First-principles data

crystal	space group	case	functional	remark	result	experiment
In4Al3Sb2As5	R3m	-	GGA-PBEsol	-	calculated band gap 0.00 eV	-
Y2CoPdSi2	Pmmn	-	GGA-PBE	-	largest spin moment on one atom 0.000 μB	-
rhombohedral MgCd₄S₃Te₂	#160	-	MACE-MPA-0+D3(BJ) (machine-learned potential)	-	volume 28.7 Å³/atom	-
tetragonal Sc₂CrCu₉	#123	-	PBEsol+DMFT	-	largest lasting moment of a d shell in the paramagnet 4.221 μB; largest instantaneous moment of a d shell 4.316 μB	-
cubic TiAg	#227	-	RPA@PBEsol	doubtful: it includes the strain energy of another functional's geometry	energy relative to the R-3m order 91.13 meV/atom	-
trigonal Mg₆SSeTe₄	#156	+1.12% shear strain between [0001] and [11-20]	GGA-PBEsol	-	hole mass (harmonic mean over directions) 0.551 m_e; energy relative to the unstrained cell 0.124 meV/atom; shear stress 0.118 GPa	-
tetragonal Na₂TlSbO₄	#121	-	PBEsol+D3(BJ)	-	mean electron effective mass 0.83 m_e	-
tetragonal Mg₅La	#123	-	HSE	-	calculated band gap 0.00 eV	-
Ag2POF5	Imm2	-	GGA-PBEsol	without LO-TO splitting	highest zone-center phonon frequency 908 cm-1	-
BaCaSnAs2	Cmc21	-	PET-MAD-S 1.6 (machine-learned potential)	without LO-TO splitting	highest zone-center phonon frequency 229 cm-1	-
tetragonal Ti₂Cu₃	#139	+1% biaxial strain in the (001) plane	GGA-PBEsol	-	density of states within about 0.2 eV of the Fermi level 0.969 states/eV per atom; spin polarisation near the Fermi level -1.04 %; largest spin moment on one atom 0.223 μB; energy relative to the unstrained cell 1.240 meV/atom; mean in-plane stress, positive in tension 1.455 GPa	-
tetragonal Al₅N₃As₂	#139	-	LDA	-	calculated band gap 0.00 eV	-
hexagonal Na₃Ba₃Sb₂Bi	#189	-	PET-OMat-S (machine-learned potential)	-	bulk modulus 24 GPa	-
rhombohedral La₄Ti₃O₁₂	#148	-3% biaxial strain in the (11-20) plane	HSE	-	calculated band gap 4.26 eV	La4Ti3O12 (R-3): optical gap 3.9 eV (at an unstated temperature, from a diffuse-reflectance Tauc plot, on a powder)
triclinic Cu₂ZnSnO₄	#1	-	BLYP	doubtful: it includes the strain energy of another functional's geometry	energy relative to the C2/m order 18.60 meV/atom	-
hexagonal Ti₃Rh₂In₃	#189	-	r²SCAN	-	lattice constant a 7.293 Å; lattice constant c 3.064 Å; density 8.163 g/cm³; mean distance to the nearest neighbour 2.738 Å	-